Simulation summary

Al<sub>2</sub>TeSe in R3m, rhombohedral
functional: LDA
min. optical phonon freq. at Γ (imag. as negative): 55.64 cm-1

TaWMo2N4 in P3m1
functional: PBEsol
ΔH<sub>f</sub>: -0.7 eV per atom

ZnO in F-43m
functional: HSE06@PBE
computed bandgap energy: 2.6 eV
experiment: band gap 3.27 eV (zinc blende)

rocksalt calcium oxide in Fm-3m, cubic
functional: optB88-vdW
ΔH<sub>f</sub>: -3.5 eV per atom
experiment: formation enthalpy -635.1 kJ/mol (cubic, 298 K)

NbSiO<sub>4</sub> in I4<sub>1</sub>md, tetragonal, using the SiGeO<sub>4</sub> cell parameters
functional: r2SCAN
remark: doubtful: a missing or small moment may come from starting with too little spin, or none
average DOS within approximately ±0.4 eV of the Fermi level: 0.331 states/eV per atom

ZrNb<sub>2</sub>MoN<sub>4</sub> in P-3m1, trigonal, biaxial ε<sub>∥</sub> = -2%, (11-20) plane
functional: PBEsol
computed bandgap energy: 0.0 eV

Cs2PbGeI6 in P4/mmm, at 3 GPa
functional: PBE
a-axis lattice constant: 5.963 Å
c-axis length: 11.85 Å
density ρ: 5.150 g/cm³
average nearest-neighbour interatomic distance: 3.174 Å
smallest first-neighbour distance of germanium: 2.849 Å
maximum first-shell bond length around germanium: 2.982 Å

InPO<sub>4</sub> (indium phosphate) in Pnma, orthorhombic
functional: SCAN
computed lowest direct bandgap: 3.745 eV

ZnAl<sub>2</sub>SiO<sub>6</sub> in I4/m, tetragonal
functional: r²SCAN+D3(BJ)
average volume per atom: 10 A^3/atom

monoclinic ZrO2 in P21/c, -1.5% biaxial strain in the (001) plane
functional: PBEsol
computed bandgap energy: 3.7 eV
experiment: unstrained ZrO2 (P21/c): band gap 5.5 eV

Mo3ReS8 in Pmm2, +1.5% uniaxial strain along [010], other dimensions held
functional: PBE+D3(BJ)
average DOS within approximately ±0.4 eV of the Fermi level: 0.239 states/eV per atom

TiSiC<sub>2</sub> in P3m1, trigonal, uniaxial [11-20] strain of -2.4%, laterally clamped
functional: PBEsol
remark: doubtful
orientationally averaged effective hole mass (harmonic average): 1.556 m_e